Calculated properties

IrGaO4 (I41md)
functional: GGA-PBEsol
volume: 10.3 Å3/atom

RuPt5 (#123)
functional: GGA-PBEsol
volume: 14.7 Å3/atom

RbLaSe2 (#166)
functional: HSE06
volume: 34.3 Å3/atom
measured: volume = 33.60 Å³/atom (153 K, diffraction)

RuWPt4Al8 (#12)
functional: r²SCAN
volume: 15.4 Å3/atom

UNiPt4 (#216)
functional: MACE-MPA-0 (machine-learned potential)
volume: 17.3 Å3/atom

Pt4Ag (I4/m)
functional: EAM (force field)
volume: 15.0 Å3/atom

Rb3Te2Se (#143)
functional: vdW-DF2
volume: 47.9 Å3/atom

ilmenite-type magnesium metagermanate
functional: rigid-ion Morse (force field)
volume: 9.9 Å3/atom
measured: volume = 9.67 Å³/atom (diffraction)

Sc4Cu3AuGa4 (#6)
functional: GGA-PBEsol
volume: 16.5 Å3/atom

lanthanum polonide (#225)
functional: BEEF-vdW
volume: 37.4 Å3/atom

FeCo5Pd (R3m)
functional: MACE-MPA-0 (machine-learned potential)
volume: 11.9 Å3/atom

Ti4PtZn (#123)
functional: r²SCAN
volume: 16.0 Å3/atom